r2SCAN predicts that Tl₅CrO₄ (Pmmn) has a maximum local spin moment of 1.850 μ_B.

LDA predicts that germanium(II) sulfide (Cmcm) has a reciprocal of the direction-averaged inverse hole effective mass of 0.124 m_0. In the lab, GeS (orthorhombic layered, Pnma) shows a hole mass of 2.44 m_e (along c, 77 K, ARPES).

PBE gives Co4GeSi3 (R3) (-0.5% biaxial strain in the (0001) plane) a computed band-gap energy of 0.00 eV.

PBE gives Rb2CrF6 (Fm-3m) (+3% biaxial strain in the (001) plane, other dimensions held) (remark: doubtful: the average over energy may be far from the value at the Fermi level itself, and can even change the other way) a density of states N(E) averaged over approximately EF ± 0.2 eV of 0.836 states/eV per atom.

PET-MAD-S 1.6+D3(BJ) (machine-learned potential) gives AlBN2 (R3m) (+1% uniaxial strain along [0001]) a strain energy of 1.738 meV/atom and a uniaxial stress σ (positive in tension) of 6.862 GPa.

WC gives manganese monosulfide (P6₃/mmc) (at 3 GPa) a D(EF) of 0.075 states/eV per atom and a maximum local spin moment of 3.720 μ_B. In experiments on MnS (α, Fm-3m) at ambient pressure, the ordered moment is 5 μB (for Mn, low temperature, neutron diffraction).

GW (G₀W₀@PBE) predicts that lithium iodide (Fm-3m) (at 2 GPa) has a computed smallest valence-to-conduction band gap at the same k-point of 6.354 eV. When LiI (Fm-3m) at ambient pressure is measured, the optical gap is 5.94 eV (lowest exciton peak).

GLLB-SC gives Ga₃Al₂P₄As (Cm) (under uniaxial strain of +1% in the [001] direction) a reciprocal of the direction-averaged inverse hole effective mass of 0.297 m_0.

LDA gives TaMoS₄ (Cm) ((100) in-plane biaxial strain of +0.75%) a density of states N(E) averaged over approximately EF ± 0.2 eV of 0.441 states/eV per atom, a strain energy of 1.618 meV/atom and an average in-plane stress (tensile positive) of 2.059 GPa.

LDA gives α-berlinite (aluminum orthophosphate) ((0001) in-plane biaxial strain of +1%) (remark: doubtful) a reciprocal of the direction-averaged inverse hole effective mass of 3.692 m_0.

PBE0 predicts that elpasolite caesium silver indium chloride has a computed band-gap energy of 3.01 eV.

RPBE gives VCo₂NiSi₂ (Pmn2₁) (remark: doubtful: it includes the strain energy of another functional's geometry) a formation enthalpy of -0.42 eV/atom.